Computed values

According to vdW-DF2, RuGa2 in Fddd has a volume of 16 Å³ per atom. According to PBE0, chalcopyrite AgGaSe2 has a volume of 25 Å³ per atom. As measured, it has a volume of 24.26 Å³/atom (diffraction).